DFT results

We ran r2SCAN on ZrV2NiSi2 (R-3m) and found that its ρ_calc is 5.145 g/cc, its ⟨dNN⟩ is 2.425 Å, its cell parameter a is 3.769 Å, its c-axis lattice parameter is 24.24 Å and its mean bond length between the Zr site and its 8 nearest neighbours is 2.835 Å.

When CIN (Pmmn) is calculated with SevenNet-l3i5+D3(BJ) (machine-learned potential) (remark: doubtful: it relaxed to a cell whose proportions differ from the given one's by over 8%; without LO-TO splitting), the highest-frequency Γ mode without LO–TO splitting is 2169 cm-1. In the lab, CIN (R3m) shows a highest zone-centre phonon of 2172 cm⁻¹ (78 K, Raman).

We ran HSE06 on CoNiCu2 (P-6m2, No. 187) and found that its mean density of states in a window of roughly ±0.2 eV centred on EF is 0.263 states/eV per atom, its electron spin polarization in an energy window around EF is -11.19 % and its maximum spin magnetic moment on a single atom is 2.129 Bohr magnetons.

When Cr5Cu (P4/mmm, No. 123) is calculated with SevenNet-l3i5 (machine-learned potential), the bulk modulus is 194 GPa.

We ran AM05 on Pb3FeNb2O9 (P-3m1) (remark: doubtful: it includes the strain energy of another functional's geometry) and found that its ΔEf is -1.9 eV per atom.

We ran r²SCAN+D3(BJ) on Sn3SiS4Se4 (P2/m, No. 10) (constrained to the Sn3GeS4Se4 lattice) and found that its electron effective mass m* is 0.38 m₀.

We ran SevenNet-l3i5+D3(BJ) (machine-learned potential) on Na2H4InO4I (P4/nmm, No. 129) and found that its bulk modulus is 33 GPa.

When Mn4Co8ZnIn3 (Pm-3m, No. 221) ((110) plane strained biaxially by +1%) is calculated with HSE06, the calculated band gap is 0.0 eV.

We ran MACE-MPA-0 (machine-learned potential) on NbWPt6 (P4/mmm, No. 123) and found that its ΔEf is -0.3 eV per atom.

We ran PBEsol on fluorite-type PtAl2 (Fm-3m, No. 225) and found that its elastic constant C44 is 46.94 GPa, its Hill-averaged Poisson ratio is 0.364, its polycrystalline longitudinal sound velocity is 4.917 km s⁻¹, its polycrystalline shear wave velocity is 2.270 km s⁻¹ and its Debye temperature ΘD from the average sound velocity is 295.9 K.

We ran HSE06 on KBa2O6I (R-3, No. 148) and found that its ΔEf is -1.8 eV per atom.

When NaLiGaSbS4 (P2/m, No. 10) is calculated with r2SCAN, the ΔEf is -0.9 eV per atom.

When Ba2PdTe (R-3m, No. 166) is calculated with MACE-MPA-0 (machine-learned potential) (remark: without LO-TO splitting), the highest-frequency Γ mode without LO–TO splitting is 105 cm-1.

When TaAl (Pm-3m, No. 221) is calculated with HSE06, the V/N is 17 Å³/atom.

When Ge5Si10C (P3m1) is calculated with PBEsol, the V/N is 20 Å³/atom.

When N2Te3O (Cc) is calculated with r²SCAN+D3(BJ), the mean density of states in a window of roughly ±0.4 eV centred on EF is 0.201 states/eV per atom.

When MgLi2PbS4 (I-42m) is calculated with PBEsol, the elastic constant C13 is 31.61 GPa, the elastic constant C33 is 44.54 GPa, the elastic constant C44 is 19.82 GPa, the Hill-averaged Poisson ratio is 0.334, the polycrystalline longitudinal sound velocity is 4.091 km s⁻¹ and the polycrystalline shear wave velocity is 2.042 km s⁻¹.

When La2S2HF (Pmma, No. 51) is calculated with r2SCAN, the V/N is 19 Å³/atom.

When CoNiAl (I4mm, No. 107) is calculated with LDA, the local orbital moment on the most magnetic species is 0.028 Bohr magnetons.

When TaCoPtAl (F-43m, No. 216) is calculated with BLYP, the net magnetic moment μ is 0.3 μB/atom.

When Mg2SnZnO4 (P2/m) (at 4 GPa) is calculated with r2SCAN (remark: doubtful), the directional harmonic mean hole mass ⟨1/mh*⟩⁻¹ is 1.023 m₀.

When Cs2UO2Cl4 (C2/m, No. 12) is calculated with PBEsol, the frequency of the lowest Γ-point optical mode (negative values denote imaginary frequencies) is 31.70 cm-1, the orientationally averaged electronic relative permittivity εr,∞ is 2.990 and the long-wavelength refractive index n∞ averaged over polarisation directions is 1.729. Experiment gives it a refractive index of 1.687 (at 589 nm, greatest principal value).

We ran r2SCAN on In3GaAs3P (Cm) and found that its strong-absorption edge at α = 10 × 10⁴ cm⁻¹ is 1.933 eV, its reflectance R at λ = 589 nm is 38.18 %, its real refractive index (589 nm) is 4.085, its extinction coefficient at 589 nm is 0.757, its real refractive index (193 nm) is 1.255 and its extinction coefficient at 193 nm is 2.539.

We ran r2SCAN on CrV2WN4 (P-6m2) (-1.5% uniaxial strain along [0001]) and found that its mean density of states in a window of roughly ±0.2 eV centred on EF is 0.533 states/eV per atom, its E_strain is 5.179 meV/atom and its uniaxial stress (tension positive) is -12.33 GPa.

When Np (P4/nmm) (+3.6% biaxial strain in the (001) plane) is calculated with r2SCAN, the V/N is 19 Å³/atom. Experiment gives unstrained Np (Pnma) a volume of 19.22 Å³/atom (diffraction).

We ran r2SCAN on Rb2Cu6SnGe (R3m) and found that its mean density of states in a window of roughly ±0.2 eV centred on EF is 0.209 states/eV per atom.

When Ta5WCr4 (P4/mmm) is calculated with PBEsol, the elastic constant C33 is 385.1 GPa, the elastic constant C44 is 45.36 GPa, the Hill-averaged Poisson ratio is 0.374, the polycrystalline longitudinal sound velocity is 4.752 km s⁻¹, the polycrystalline shear wave velocity is 2.131 km s⁻¹ and the Debye temperature ΘD from the average sound velocity is 291.2 K.

We ran rev-vdW-DF2 on Y2Ag5Si2 (P4/mmm, No. 123) and found that its ΔEf is -0.2 eV per atom.

When Sn2C13Si (P3m1, No. 156) is calculated with PBEsol, the mean density of states in a window of roughly ±0.4 eV centred on EF is 0.143 states/eV per atom.

We ran RPA@r²SCAN on TiRu2Ni (P4/mmm, No. 123) and found that its ΔEf is -0.3 eV per atom.

When URh2Ga2 (Fmmm, No. 69) is calculated with PBEsol, the V/N is 17 Å³/atom.

We ran MACE-MPA-0 (machine-learned potential) on CoF3 (Pm-3m, No. 221) and found that its polycrystalline longitudinal sound velocity is 5.651 km s⁻¹, its polycrystalline shear wave velocity is 2.929 km s⁻¹ and its Debye temperature ΘD from the average sound velocity is 400.5 K.